Simulation summary

[r2SCAN+rVV10] Be3TeS2 in Cmc2_1, #36: mass per unit volume = 3.61 g/cm^3, energy relative to the most stable decomposition products = 69 meV atom⁻¹, cohesive energy Ec = 4.30 eV/atom
[r2SCANh] YAu8Sc7S16 in Pm: calculated band gap in the presence of spin-orbit coupling = 2.34 eV, mass per unit volume = 6.10 g/cm^3, energy relative to the most stable decomposition products = 67 meV atom⁻¹
[HSE] hafnon (HfSiO4): mean atomic volume = 10.8 Å3/atom; vs experimental value: volume = 10.73 Å³/atom (diffraction)
[r2SCAN with the gap of HSE06, with independent particles] Ba5CaGa2N6 in P1, #1: Im(ñ) of the film at 193 nm = 1.16, film refractive index at 193 nm = 2.01
[r²SCAN] Th4TiGe4MoN14 in P1, #1, (111) surface: specific surface energy = 1.61 J/m^2
[r²SCAN] YZrNbB6 in P6mm, #183, (0001) surface: specific surface energy = 2.79 J/m^2
[r²SCAN] Ba7PbMn6O20 in Cm, #8: mean atomic volume = 13.9 Å3/atom
[r2SCAN+rVV10] Dy6MgSc2HfS14 in Pm, #6: current spin polarization P (majority minus minority) = 0.00 %, root-mean-square band velocity at EF = 3.57 10⁵ m/s, smallest unscreened plasma frequency for any polarisation direction = 0.46 eV, ρλ = 67.4 10⁻¹⁶ Ω m², ρ0λ along the optimal transport axis = 25.5 10⁻¹⁶ Ω m², ρλ figure of merit along the least favorable axis = 522.4 10⁻¹⁶ Ω m²
[r²SCAN] Li5Ag4Sb3 in I-4m2, #119: formation energy = -0.40 eV/atom
[r²SCAN] Ba4Ca2NdAgHf8O24 in Pmm2, #25: lattice thermal conductivity κa at room temperature from r2SCAN BTE calculations = 1.97 W/(m K), lattice thermal conductivity along the b axis at room temperature (BTE, r2SCAN) = 2.03 W/(m K), lattice thermal conductivity along the c axis at room temperature (BTE, r2SCAN) = 2.07 W/(m K), mean free path above which phonons carry half of the heat at room temperature (Boltzmann transport, r²SCAN) = 19.9 nm, κL (avg., isotopically pure, 300 K, r2SCAN-BTE) = 2.04 W/(m K), four-phonon contribution to the total scattering rate of heat-carrying phonons at room temperature (BTE, r2SCAN) = 13.4 %
[r2SCAN+rVV10] CuAuAl2Te4 in I-42m: rigidity modulus = 22 GPa, E = 59 GPa
[r2SCAN+rVV10] SnBi6Sb2Se in R3m: visible light transmission (VLT) at 10 nm film thickness = 10 %, plasmonic FOM (−Re ε/Im ε) at 633 nm = 0.20, reflectivity at 633 nm = 70 %, variation of reflectance R with polarisation at 633 nm = 9 points, mean interband contribution to Im ε between 800 and 2500 nm = 54.9, average 700–1350 nm optical absorption per particle volume for a small spherical nanoparticle in water = 2.1 μm² per μm³
[Boltzmann equation in r2SCAN] MnGe3O8 in Cmmm, #65, temperature: 300: ⟨Γ/ω⟩ (phonon BTE, r2SCAN, 300 K) = 0.83 %, proportion of κL due to wave-like phonon tunnelling at room temperature (Boltzmann equation, r2SCAN) = 1.30 %
[r2SCAN with the gap of HSE06, with independent particles] Ge4SiO4TeSe5 in C2221: Im(ñ) of the film at 193 nm = 1.17, film refractive index at 193 nm = 2.24
[r²SCAN] Ag in Pmna, #53: mean atomic volume = 17.5 Å3/atom; vs experimental value: Ag (Fm-3m): volume = 16.87 Å³/atom (diffraction)
[HSEsol] Cu2B2Se3S in Pmn2_1, #31: calculated bandgap energy = 1.62 eV
[AMSET without the carriers' screening of phonons (r2SCAN's bands fitted to HSE06's, with spin-orbit coupling)] AgCu2TaTe4 in P-42m, #111, temperature: 600, bands: hse06, carriers: electrons, doping: 19: Seebeck coefficient calculated with AMSET at 600 K and an electron concentration of 10¹⁹ cm⁻³ = -478 μV K⁻¹, maximum n-type power factor at 600 K (AMSET) = 23.8 μW/(cm K²), (S²σ)_max along the best-performing axis (n-type, T = 600 K, AMSET) = 27.8 μW/(cm K²), thermoelectric power factor (PF) anisotropy ratio, best/worst axis, with electron doping optimised for the best axis (AMSET, T = 600 K) = 1.7, peak n-type ZT at 600 K with an assumed lattice thermal conductivity = 0.91
[r²SCAN] ScTiPd6 in Fm-3m, #225, (111) surface: specific surface energy = 1.80 J/m^2
[r2SCAN+rVV10] MoO3-II: total magnetic moment per atom = 0.00 Bohr magnetons per atom
[r2SCAN+rVV10] KLi11B2P2(PO4)4 in Imm2, #44: total magnetic moment per atom = 0.00 Bohr magnetons per atom
[r²SCAN] Sr2BiO4 in Pbam, #55: compression modulus = 99 GPa
[r2SCAN+U] ZrWO4 in R-3m, #166: mass per unit volume = 8.88 g/cm^3, energy relative to the most stable decomposition products = 53 meV atom⁻¹
[r²SCAN] ThOs4Sb12 in Im-3, #204, (100) surface (remark: may be polar): specific surface energy = 1.04 J/m^2
[a learned potential, on a structure that the potential relaxed and DFT didn't] IrPt2Al6 in P-3m1: MLIP-relaxed volume (no DFT relaxation) = 16.84 Å3/atom, ΔEf with both energy and relaxation from an ML potential instead of DFT = -0.825 eV/atom, ML-potential decomposition energy (negative if stable, structure relaxed by the potential and not by DFT) = 59 meV atom⁻¹
[r²SCAN] RbNbO3 in R3m, #160: ε∞ = 4.68, lowest zone-centre optical mode frequency = 164 cm^-1, highest zone-centre vibrational frequency including the LO shift = 782 cm^-1, mean wavenumber of the polar vibrational modes = 320 cm^-1
[r²SCAN] LuTaP2 in P6_3/mmc, #194: total magnetic moment per atom = 0.00 Bohr magnetons per atom
[r²SCAN] Ra6IrPt2 in C2/m, #12: mass per unit volume = 7.42 g/cm^3, energy relative to the most stable decomposition products = 29 meV atom⁻¹, cohesive energy Ec = 3.48 eV/atom, density of states at the Fermi energy = 0.46 per eV per atom
[r2SCAN+rVV10] Na2SnGeI3Br3 in P21/m, (100) surface: specific surface energy = 0.21 J/m^2
[r²SCAN] CaZr(BO3)2 in R-3, #148: largest principal value of the r2SCAN BTE lattice thermal conductivity tensor at room temperature = 7.92 W/(m K), κ_lat/α_linear (r2SCAN, 300 K) = 1.20 MW/m
[r²SCAN] PtSnO4 in P2/m, #10: mass per unit volume = 9.10 g/cm^3, energy relative to the most stable decomposition products = 27 meV atom⁻¹, cohesive energy Ec = 4.60 eV/atom
[r2SCAN+rVV10] CdAs in Pbca, #61, temperature: 300: largest principal value of the r2SCAN BTE lattice thermal conductivity tensor at room temperature = 1.78 W/(m K), κL (avg., isotopically pure, 300 K, r2SCAN-BTE) = 1.54 W/(m K), four-phonon contribution to the total scattering rate of heat-carrying phonons at room temperature (BTE, r2SCAN) = 14.9 %, mean free path above which phonons carry half of the heat at room temperature (Boltzmann transport, r²SCAN) = 63.7 nm, lattice thermal conductivity κa at room temperature from r2SCAN BTE calculations = 1.31 W/(m K), lattice thermal conductivity along the b axis at room temperature (BTE, r2SCAN) = 1.50 W/(m K)
[r2SCAN+U] 2H-AgCoO2 in P6_3/mmc, #194: compression modulus = 188 GPa